Computed values

Within r2SCAN+U, Cu₂GeO₄ (space group C2/m) is found to have a maximum local magnetic moment of 0.67 μB, a magnetisation μ0M of 0.00 T and an energy of the lowest non-ferromagnetic order relative to the ferromagnetic state of -103 meV per magnetic atom. Experiment gives Cu2GeO4 (I41/amd) an ordered moment of 0.89 μB (for Cu, roughly, at 2 K, by neutron diffraction, on a powder). Ti₃V₂MoB₁₂ (space group P6/mmm) was studied in a learned potential, Reuss's bound at 300 K, on a structure that the potential relaxed and DFT didn't, where its MLIP-predicted bulk modulus (Reuss average) at 300 K equals 261.7 GPa. The (112̄2) facet of Nb₆Mn₆ZnGaSi₄ (space group P3) was studied in r2SCAN, where its surface formation energy equals 2.09 J/m^2. Within r2SCAN, InRhVO₆ (space group Pm) is found to have an atomic volume of 12.1 Å3/atom. Ti₂TaN₂ (space group P1̄) was studied in r2SCAN, where its E_f equals -1.56 eV per atom. Within r2SCAN, TiNbCrMnNi (space group P1) is found to have a maximum local magnetic moment of 3.22 μB, a magnetisation μ0M of 0.23 T, an abs((N_↑ − N_↓)/(N_↑ + N_↓)) at EF of 1 % and an energy of the lowest non-ferromagnetic order relative to the ferromagnetic state of -112 meV per magnetic atom. LaPtAu (space group P-62m) (pair: Au Pt) was studied in a learned potential, where its ML-potential energy change for the most favourable interchange of two atoms (ML-relaxed cells, not DFT-relaxed) equals 0.14 eV and its E(lowest other ordering) − E(crystal) from an ML potential (ML-relaxed cells without DFT relaxation, smallest cells only unless clearly negative in another) equals 14 meV/atom. Within r2SCAN, Ta₃N₂ (space group C2/m) is found to have an atomic volume of 12.2 Å3/atom. LaCoN (space group P42/mmc) was studied in r2SCAN, where its net magnetization equals 0.00 μB per atom. Within r2SCAN+DMFT at 600 K with a fixed double counting, Ni₃Pd₄Zn (space group P4/mmm) (double counting: fixed, bands: r2scan, kelvin: 600) is found to have a percentage of magnetic-ion-derived states at the poorer edge of the DMFT gap Eg, reported as 0 if Eg is zero or set by a wide band of 0.00 %. Within r2SCAN, ThFeCo3Ir (space group P-6m2) is found to have a r²SCAN-calculated μ_0M_s of 1.01 T, an anisotropy field μ0H_A (self-consistent r2SCAN) of 20.3 T, a theoretical limit of the maximum energy product (self-consistent r2SCAN) of 203 kJ/m³ and a hardness parameter κ from self-consistent r2SCAN calculations of 3.17. CeLu₂MgN₄ (space group Cmmm) was studied in HSE06, where its computed Eg^dir equals 1.89 eV. The (110) facet of ScPtAl (space group I4mm) was studied in r2SCAN, where its WF equals 3.89 eV. Within r2SCAN, Sr₃Y₂P₄ (space group R3) is found to have a net magnetization of 0.00 μB per atom. Within r2SCAN, with a core hole, YMgCu₄ (space group F4̄3m) (element: Cu) is found to have an average Cu 2p3/2 core-electron binding energy (CEBE) in the core-hole approach of 932.98 eV and a maximum Cu 2p3/2 BE difference between sites of 0.00 eV. Mo2Sb3P2 (space group Imm2) was studied in r2SCAN+rVV10, where its atomic volume equals 21.1 Å3/atom.